Crystal	Symmetry	Case	Method	Result	lab value
(310)-oriented AlSc$_2$Si$_2$ surface	P4/mbm	-	DFT (PBEsol)	surface energy 1.47 J/m^2	-
O$_5$Si$_2$Sr	Pnma	-	r2SCAN meta-GGA	ion-clamped dielectric constant 2.61	-
Hf2GeO6	P42/mnm	-	HSE06 hybrid DFT	static k value 21.3	-
CuNi$_8$	I4/mmm	-	r2SCAN meta-GGA	net magnetization 0.63 μB per atom	-
(010)-oriented HfPb$_2$Se$_4$ surface	Pbam	-	r2SCAN+rVV10	IP 5.03 eV	-
Ni$_4$O$_9$V$_2$	P$\bar{3}$c1	double counting: following, bands: r2scan, kelvin: 600, wavelength: 633	r2SCAN+DMFT at 600 K with no U on the anions	energy gap of the paramagnetic state in the DFT+DMFT calculation of optical properties 2.0 eV; 633 nm optical reflectivity within DMFT 23 %; absorption coefficient at a wavelength of 633 nm from dynamical mean-field theory 0.0 per μm; photon energy at α = 5 × 10⁴ cm⁻¹ for an insulator in DMFT 2.1 eV; DMFT solar absorptance of a 200 nm film 32 %	-
AlPSi	P3m1	-	DD-r2SCANH	smallest vertical gap relative to the band gap E$_g$, both from DD-r2SCANH 0.80 eV	-
wurtzite BeS	P63mc	temperature: 300, grain: 20	Boltzmann equation in the hybrid HSE06	orientationally averaged κ$_{ph}$ at T = 300 K from the BTE with HSE06 force constants 133.82 W/m-K; lowest principal lattice thermal conductivity (LTC) at 300 K from an HSE06 phonon BTE calculation 128.73 W/m-K; ratio of κ$_L$ along the most conductive direction to that along the least conductive at 300 K (Boltzmann transport, HSE06) 1.06; avg. phonon linewidth/frequency (300 K, BTE, HSE06) 0.32 %; relative coherence contribution to the lattice thermal conductivity at 300 K (BTE, HSE06) 0.03 %; average lattice thermal conductivity at 300 K for a grain size of 20 nm (HSE06) 19.2 W/m-K	-
K2MgAu2	Immm	-	r2SCAN+rVV10	spectral width of the hyperbolic region 0.60 eV; CIELAB chroma C*$_{ab}$ 4; CIE L* 80; red–green coordinate a* 1; b* 4; smallest principal value of ħω_p 3.38 eV	-
AcZrNbO6	P21/c	-	PBE0, of the electrons alone, at long wavelengths	linear birefringence 0.084; index of refraction 2.088	-
YNbN2	P63/mmc	-	r2SCAN meta-GGA	modulus of rigidity (G) 167 GPa; modulus of elasticity in tension 409 GPa	-
lithium aluminum oxide (LiAlO$_2$)	Pnma	compare: structure	DFT (PBEsol)	V$_{PBEsol}$ 7.77 Å³/atom; E$_{form}$ at the PBEsol level -2.748 eV/atom	LiAlO2 (P41212): volume = 10.52 Å³/atom (diffraction); LiAlO2 (phase not stated): formation enthalpy = -1190 kJ/mol, or -3.083 eV/atom (298 K)
Cu2BeTiSe4	P-42m	temperature: 300	Boltzmann equation in PET-MAD, on a structure that the potential relaxed and DFT didn't	off-diagonal fraction κ$_{OD}$/κ$_L$ at 300 K (phonon Boltzmann transport, MLFF) 1.00 %; MLIP-BTE ratio of four-phonon to total scattering for heat-conducting modes at T = 300 K 11.4 %; phonon mean free path at 50% cumulative lattice thermal conductivity at 300 K (BTE, machine-learning potential) 82.5 nm; lattice thermal conductivity along the a axis at 300 K from the Boltzmann transport equation with a machine learning interatomic potential 5.28 W/m-K; BTE-calculated LTC along the b axis at 300 K using a machine-learning force field (MLFF) 5.28 W/m-K; MLIP-based BTE lattice thermal conductivity along c at 300 K 6.87 W/m-K	-
AsLiO$_5$Pt	P$\bar{1}$	temperature: 300, mass of: Pt, mass: 72.6	Boltzmann equation in PET-MAD, on a structure that the potential relaxed and DFT didn't, with Pt's mass set to 72.6	MLIP-BTE ⟨κ$_l$⟩ at 300 K with one element assigned a different mass 24.50 W/m-K; lattice thermal conductivity along the most conductive direction at 300 K from the Boltzmann transport equation (machine-learned potential, atomic mass of one element changed) 38.77 W/m-K; lowest directional κ$_L$ at 300 K from the phonon Boltzmann transport equation using a machine-learning interatomic potential, with one element's mass modified 3.84 W/m-K; κ$_L$,max/κ$_L$,min at 300 K with the mass of one element altered (MLIP, BTE) 10.11; directionally averaged lattice thermal conductivity of the isotopically pure crystal at 300 K from the Boltzmann transport equation using a machine-learned interatomic potential, with a modified mass for one element 24.59 W/m-K; average fractional linewidth Γ/ω at T = 300 K from the ML-potential phonon BTE with a fictitious mass for one atomic species 1.03 %	-
BiScSe2	R-3m	-	r2SCAN+rVV10	net magnetization 0.00 μB per atom	-
MgP$_4$Si$_2$Zn	P222$_1$	carriers: holes, per-atom: 0.1	r2SCAN meta-GGA	r2SCAN logarithmically averaged phonon energy ħω_log at a doping of 0.1 holes per atom 19.6 meV	-
InN$_3$Y$_2$	Immm	-	HSE06 with spin-orbit coupling where it matters, averaged at 300 K, over all directions	direction-averaged hole mass from HSE06 0.64 mₑ	-
Al$_3$GaSe$_6$	P3	-	r2SCAN meta-GGA	ΔH$_f$ -0.92 eV/atom	-
Br$_4$Cl$_6$Cs$_2$Mg$_3$Rb$_2$	Cmce	temperature: 300	Boltzmann equation in PET-MAD, on a structure that the potential relaxed and DFT didn't	average phonon linewidth-to-frequency ratio at 300 K from the Boltzmann transport equation with a machine-learned interatomic potential 9.52 %	-
Ga$_2$SiTe	I$\bar{4}$2d	temperature: 300	r2SCAN+rVV10	κ$_L$,c(300 K) from DFT (r2SCAN) + phonon BTE 11.10 W/m-K	-
(210)-oriented Ga$_2$MoSnTa$_8$ surface	P4$_2$/mmc	-	r2SCAN meta-GGA	surface energy 2.29 J/m^2	-
Ag4SbPS6	Cm	-	r2SCAN meta-GGA	ΔH$_f$ -0.23 eV/atom	-
As$_6$Ca$_3$Fe$_5$Ga	P1	-	r2SCAN meta-GGA	ΔH$_f$ -0.55 eV/atom	-
La3BiTe2	P-3m1	gap: HSE06, wavelength: 248, period: 100, width: 30, height: 150	Meep, on r2SCAN	WGP extinction ratio at 248 nm 35.3 dB; WGP transmittance at 248 nm 44 %	-